Calculated properties

1. CdIn2Se2Te2 [C2]: DFT (r2SCAN) electron effective mass m* 0.14 m_e
2. MgGeN2 [R-3m], +3% biaxial strain in the (10-10) plane: PBEsol+D3(BJ) calculated minimum direct band gap 2.469 eV [measured: MgGeN2 (Pna21): band gap = 4.28 eV (film, optical transmittance)]
3. 2H-SiC [P6_3mc], shear strain of +1.5% between the [1-100] and [11-20] directions: DFT (r2SCAN) nearest-neighbor distance averaged over all atoms 1.878 Å, shortest Si–neighbor distance in the first coordination shell 1.878 Å, longest Si–neighbour distance in the first coordination sphere 1.897 Å
4. RbGaGeBr6 [P312], in the unit cell of RbScGeBr6: DFT-PBEsol orientationally averaged electronic relative permittivity ε_r,∞ 3.693, zero-frequency electronic refractive index (directional average) 1.922
5. Cs3Rb3H3Br2Cl [Cm]: AM05 ΔH_mix relative to CsRbHCl (R3m) and CsRbHBr (R3m) 1.054 meV atom⁻¹
6. spinel Ge3N4, under uniaxial strain of -1% in the [001] direction: DFT-PBEsol frequency of the lowest Γ-point optical mode (negative values denote imaginary frequencies) 145.0 cm-1
7. CdTlCl [P4/nmm]: DFT-PBEsol mean atomic volume 27.8 Å³/atom
8. TiMoSi [P-62m]: DFT (LDA) (remark: doubtful: it includes the strain energy of another functional's geometry) ΔE_f -0.61 eV per atom